Simulation summary

Formula; Symmetry; System; Theory; Remark; Result; measured
palmierite-type Ba3Nb2O8; R-3m, no. 166; Lu_Ba (6-fold site), 1/12 substitution; DD-r2SCANH; doubtful: the k-mesh, or the interpolation on it, may be too coarse; "calculated widest gap in the density of states around EF 5.934 eV; net spin magnetization integrated over the cell 1 μB; highest spin magnetic moment among all atomic sites 0.028 μB"; -
In2AlAs3; C2, no. 5; -; LAK; doubtful: it includes the strain energy of another functional's geometry; heat of formation -0.5 eV atom⁻¹; -
Li10CuAgO8; C2/m, no. 12; -; PBEsol+U+D3(BJ); doubtful: it includes the strain energy of another functional's geometry; mixing energy relative to Li5CuO4 and Li5AgO4 in the C2/m structure 3.427 meV per atom; -
ZrS2I2; C2/m, no. 12; neutral V_Zr, 30-atom host supercell; r2SCAN+D3(BJ); -; "average outward movement of the atoms coordinating the defect site -0.070 Å; largest atomic shift in the host crystal 0.448 Å"; -
V4PdS8; I-4m2, no. 119; neutral Vac_S (4-fold site), 26-site supercell, all Δμ = 0 relative to the elemental phases; r2SCAN; -; formation enthalpy -0.4 eV; -
IrPtGe4(110) surface; I41/amd, no. 141; t_film = 4.2 Å; PBEsol; -; E_surf 1.1 J m⁻²; -
TiCo2Si; -; (110) slab, approximately 8 Å thick, with Fe on the outermost Co sites; r2SCAN; doubtful; near-Fermi-level density of states (DOS, window half-width ≈ 0.2 eV) 0.716 states/eV per atom; -
Cu2HgSnTe4; I-42m, no. 121; Ca_Cu, 1/8 substitution; PET-OMat-S (machine-learned potential); -; substitutional energy -1.9 eV; -
Ta2VO6(11-20) surface; P-31m, no. 162; t_film = 7.7 Å; PBEsol+SOC; doubtful: it includes the strain energy of another functional's geometry; E_surf 1.3 J m⁻²; -
ordered SnS1.5Te0.5; Pmc21, no. 26; free-standing 2D crystal, 1-layer slab; TM; doubtful; EA 5.5 eV; -
Ba2P7Br; P21/m, no. 11; neutral P_i, 40-site supercell, all Δμ = 0 relative to the elemental phases; SevenNet-l3i5 (machine-learned potential); -; formation enthalpy 0.9 eV; -
Cs3As2Cl9; P-3m1; neutral Cs vacancy (site 1 of 2), 28-atom cell, from the pure elements; HSE06; doubtful: it includes the strain energy of another functional's geometry; formation enthalpy 5.0 eV; -
WMoS3Se; P2/m, no. 10; -; SevenNet-l3i5+D3(BJ) (machine-learned potential); -; V/N 18 A^3/atom; -
barium tungstate (BaWO4); C2/c, no. 15; Co_W, 1/4 substitution; BLYP; -; "net spin magnetization integrated over the cell 2.998 μB; highest spin magnetic moment among all atomic sites 1.541 μB"; -
cubic barium tin oxide; -; -; rigid-ion Morse (force field); -; V/N 14 A^3/atom; volume 13.87 Å³/atom (diffraction)
Mg3WN3; Cmcm, no. 63; -; vdW-DF3-opt2; doubtful: it includes the strain energy of another functional's geometry; heat of formation -0.8 eV atom⁻¹; -
LiCaGaN2(010) surface; P21/c, no. 14; t_film = 13.8 Å; PBEsol; -; E_surf 1.4 J m⁻²; -
Co3AuN; Pm-3m, no. 221; neutral V_Co, 35-atom host supercell; r2SCAN; -; "near-Fermi-level density of states (DOS, window half-width ≈ 0.4 eV) 0.569 states/eV per atom; spin polarization near the Fermi level -66.19 %; net spin magnetization integrated over the cell 33.98 μB; highest spin magnetic moment among all atomic sites 1.705 μB"; -
Ca3Mg3In2Ga; -; (10-10) slab, ≈14-Å-thick layer, indices in the ordered crystal's lattice basis; PBEsol; doubtful; near-Fermi-level density of states (DOS, window half-width ≈ 0.2 eV) 0.599 states/eV per atom; -
Pb2SnS2Se; P-3m1; -; HSE06; -; "cell parameter a 4.231 Å; cell length c 10.37 Å; crystal density 6.986 g/cc; average distance from each atom to its closest neighbor 2.971 Å; minimum interatomic distance 2.931 Å"; -
Mg7Zn; P-6m2; -; LDA; doubtful; near-Fermi-level density of states (DOS, window half-width ≈ 0.4 eV) 0.340 states/eV per atom; -
Co5Ga6(001) surface; Immm, no. 71; t_film = 12.0 Å; PBEsol; -; E_surf 1.6 J m⁻²; -
Mo2RuNi; P4/mmm, no. 123; Cu_Ni, 1/8 substitution; PBEsol; -; near-Fermi-level density of states (DOS, window half-width ≈ 0.4 eV) 0.693 states/eV per atom; -
HfTa4Nb2C7; C2/m, no. 12; neutral V_C (next to 2 Nb and 4 Ta), 28-atom host supercell; PBEsol+DMFT; -; "maximum long-time d-shell magnetic moment in the paramagnetic phase 0.074 μB; largest equal-time local magnetic moment of any d shell 1.670 μB"; -
BaSrSi3; Amm2, no. 38; -; PBEsol; -; heat of formation -0.4 eV atom⁻¹; -
Mg2PdSn2(001) surface; I41/amd, no. 141; t_film = 14.7 Å; HSE06; -; calculated bandgap 0.0 eV; -
Ti4SnSiN2; P-6m2, no. 187; O_N, 1/8 substitution; PBEsol+DMFT; -; "maximum long-time d-shell magnetic moment in the paramagnetic phase 0.179 μB; largest equal-time local magnetic moment of any d shell 1.600 μB"; -
Ta3NbW4; Pmmm; Cr substituting for Nb, 1 in 4; r2SCAN; -; "cell parameter a 3.214 Å; cell parameter along the b axis 4.543 Å; cell length c 9.094 Å; average distance from the impurity site to the 8 nearest atoms 2.729 Å; per-atom volume change ΔV/V0 -1.115 %"; -
Ba3SiS2O3; R3m, no. 160; -; HSE06; -; "strong optical absorption onset E_onset at 10 μm⁻¹ 4.513 eV; R at 589 nm 10.28 %; real part of the complex refractive index at 589 nm 1.944; k at 589 nm 0.000; real part of the complex refractive index at 193 nm 2.204; k at 193 nm 0.638"; -
TiAl3N4(100) surface; I4/mmm, no. 139; t_film = 8.2 Å; r2SCAN; -; near-Fermi-level density of states (DOS, window half-width ≈ 0.2 eV) 0.295 states/eV per atom; -
ordered TaW0.5Mo0.5; Fm-3m, no. 225; neutral V_W, 32-atom host supercell; r2SCAN+SOC; -; near-Fermi-level density of states (DOS, window half-width ≈ 0.4 eV) 0.754 states/eV per atom; -
Au4SiGeO6; P1, no. 1; -; r2SCAN; -; V/N 15 A^3/atom; -